Simulation summary

| compound | symmetry | system | theory | computed energy gap [eV] | experiment |
|---|---|---|---|---|---|
| LiLaAg2 intermetallic | R-3m, #166 | - | PBEsol | 0.0 | - |
| MnBeGeSiAs4 | I-4, #82 | - | PBEsol+SOC | 0.0 | - |
| ZrTa3Ge4Te4 | I4mm, #107 | - | SOGGA11 | 0.0 | - |
| Li2MgPbSe3S | P1, #1 | - | B3LYP | 2.1 | - |
| HfNb2 | P-6m2 | - | rev-vdW-DF2 | 0.0 | - |
| HfThCl8 | I-4m2 | - | HSE06 | 4.6 | - |
| sodium carbide | Immm, #71 | - | PBEsol | 3.4 | - |
| magnesia | Fm-3m, #225 | - | PBE0 | 7.2 | band gap = 7.6 eV |
| TePBr | P3m1, #156 | - | HSE06+D3(BJ) | 1.2 | - |
| BeAg2GeTe3Se | P1, #1 | -1.5% (001) biaxial strain | PBEsol+D3 | 0.4 | - |
| CuZn3Te4 (copper zinc telluride) | P-43m, #215 | -1% (110) biaxial strain | HSE06 | 0.0 | - |
| zircon lutetium orthovanadate | - | under uniaxial strain of +2.4% in the [001] direction | HSE06 | 4.4 | LuVO4 (I41/amd): optical gap = 3.76 eV (at an unstated temperature, by optical absorption, on a single crystal) |
| Ta4Mo3 intermetallic | P6/mmm, #191 | - | PBEsol | 0.0 | - |
| RuAl7 intermetallic | P-1, #2 | - | LDA | 0.0 | - |
| Sc6CuAuIn4 intermetallic | I4/mmm, #139 | +3% (001) biaxial strain, out-of-plane dimension fixed | HSE06 | 0.0 | - |
| Mg2CdS3 (magnesium cadmium sulfide) | Cc, #9 | - | rMGGAC | 3.7 | - |